Calculated properties

We ran r2SCAN meta-GGA on ordered Hf0.25Zr0.75O2 (P-4m2, #115) (uniaxial [110] strain of +0.8%) and found that its average transverse strain is -0.157 %. We ran DFT (PBEsol) on NiPTi4 (P4/mcc, #124) and found that its lattice parameter along the a axis is 5.928 Å, its cell length c is 4.885 Å, its theoretical density is 5.439 g/cm3, its mean NN distance is 2.512 Å, its shortest Ni–X distance (X in the first shell) is 2.442 Å and its d_max from Ni to its first coordination shell is 2.547 Å. We ran DFT-LDA on Br2Mn (C2/m, #12) (shear strain of +3% between the [010] and [001] directions) and found that its computed energy band gap is 1.61 eV. In experiments on Br2Mn (P-3m1), the band gap is 4.4 eV (film, 1 layer, 1.7 K, scanning tunnelling spectroscopy). When InB3N4 (P-6m2) is calculated with HSE06@PBE, the computed energy band gap is 1.48 eV. When a 2D slab of PbTe2Zn (biaxial strain ε∥ = +0.5%) is calculated with AM05, the lowest ω_opt(Γ) (< 0 if imaginary) is 18.60 1/cm. When ordered Ta0.75Nb0.25As0.75P0.25 (C2, #5) (under biaxial strain of +2.4% in the (001) plane) is calculated with PET-MAD-S 1.6+D3(BJ) (machine-learned potential), the strain energy Es is 21.77 meV per atom and the average of the two in-plane principal stresses (tension taken as positive) is 8.297 GPa. We ran DFT (PBEsol) on a 2D slab of CrSnTe3 (using the GeCrTe3 cell parameters) and found that its mean NN distance is 2.724 Å, its z_max − z_min of the atomic positions is 3.541 Å and its avg. NN distance at the Sn site (4 neighbors) is 2.764 Å. We ran DFT (PBE) on CV (Fm-3m, #225) (using the TiC cell parameters) (remark: without LO-TO splitting) and found that its highest Γ-point phonon frequency is 402 1/cm. When a 2D slab of ordered Hf0.8Ti0.2Se2 is calculated with r2SCAN meta-GGA, the electron affinity χ is 5.32 eV. We ran HSE06 hybrid DFT on ordered Sn0.5Si0.5O2 (Cmmm, #65) and found that its computed min. direct gap is 3.694 eV. We ran SevenNet-0 (machine-learned potential) on HfN3Nb2 (Immm, #71) and found that its cell volume per atom is 11.4 Å^3/atom. When ordered Cd0.5Zn0.5S0.5Se0.5 (P3m1, #156) (+3% biaxial (11-20) strain at constant perpendicular cell length) is calculated with r2SCAN meta-GGA, the conduction-band effective mass is 0.13 mₑ. When cubic perovskite CdCsF3 (Pm-3m, #221) (uniaxial [001] strain of +2.4%) is calculated with PBE+D3 (remark: doubtful), the reciprocal of the direction-averaged inverse hole effective mass is 1.125 mₑ. We ran DFT (PBE) on w-BN and found that its elastic-constant Debye temperature TD is 1892 K. Experimentally, it has a Debye temperature of 1460 K (w-BN (wurtzite)). We ran DFT (PBEsol) on BiSe (P63/mmc, #194) and found that its D(E) averaged from about 0.2 eV below to about 0.2 eV above EF is 0.502 states/eV per atom and its ⟨vF⟩ is 8.049 10⁵ m/s. We ran rSCAN on FeO4Sb (Cmmm, #65) (uniaxial [010] strain of +2.4%) and found that its net magnetic moment μ is 0.00 Bohr magnetons per atom. When ClCrP (P3m1, #156) (using the CrAsCl cell parameters) is calculated with rev-vdW-DF2, the largest local spin magnetic moment μ_spin is 2.230 μ_B. When CaSi2 (P4132, #213) is calculated with DFT (PBEsol), the enthalpy of formation is -0.38 eV per atom. Experimentally, CaSi2 (6-layer polytype, R-3m) has a formation enthalpy of -113.4 kJ/mol (powder, 298 K, Knudsen effusion mass spectrometry and microbalance). When Ag2PSe (R-3m, #166) is calculated with DFT (PBEsol), the cell volume per atom is 18.3 Å^3/atom. When HfO8Ti2W (Cmm2, #35) is calculated with DFT (PBEsol), the D(E) averaged from about 0.4 eV below to about 0.4 eV above EF is 0.416 states/eV per atom, the spin polarization near the Fermi level is 28.94 % and the largest local spin magnetic moment μ_spin is 0.328 μ_B. We ran r2SCAN meta-GGA on tetragonal PbTiO3 (P4mm) (-0.8% uniaxial strain along [110]) and found that its computed min. direct gap is 3.119 eV. When CSi (P-6m2, #187) is calculated with PET-OMAD-S (machine-learned potential), the cell volume per atom is 10.6 Å^3/atom. Experimentally, CSi (27-layer polytype, R3m) has a volume of 10.34 Å³/atom (diffraction). We ran DFT (PBEsol) on hexagonal La2O3 and found that its cell volume per atom is 16.0 Å^3/atom. Experiment gives La2O3 (Ia-3) a volume of 18.62 Å³/atom (diffraction). We ran DFT-LDA on cubic AlP (using the GaP cell parameters) (remark: without LO-TO splitting) and found that its highest Γ-point phonon frequency is 454 1/cm. As measured, unstrained AlP (F-43m) has a zone-centre TO phonon of 54.6 meV (300 K). When ordered ZrSi0.5Ge1.5N4 (Cm, #8) is calculated with DFT (PBEsol), the conduction-band effective mass is 0.17 mₑ. When C6Ta5V (P-3m1, #164) is calculated with PET-MAD-S 1.6 (machine-learned potential), the enthalpy of formation is -0.70 eV per atom. When InN (P-6m2) is calculated with DFT (PBEsol), the ⟨vF⟩ is 4.094 10⁵ m/s and the energy difference ΔE with respect to the wurtzite phase is 535.6 meV per atom. When ordered Ga0.5Al0.5Sb (C2/m, #12) (under biaxial strain of -2% in the (001) plane) is calculated with revPBE, the computed energy band gap is 0.00 eV. We ran MACE-MPA-0 (machine-learned potential) on GaPTi (P-62m, #189) and found that its cell volume per atom is 15.2 Å^3/atom. When fluorite-type CoSi2 (Fm-3m) is calculated with GFN1-xTB (tight binding) (remark: without LO-TO splitting), the highest Γ-point phonon frequency is 336 1/cm. We ran DFT (PBEsol) on BaSrZr2O6 (Fm-3m) (on the lattice of BaSrTi2O6) and found that its reciprocal of the direction-averaged inverse hole effective mass is 0.569 mₑ. We ran DFT (PBEsol) on spinel Al2CdO4 (Fd-3m, #227) (uniaxial [001] strain of -0.8%) and found that its conduction-band effective mass is 0.30 mₑ.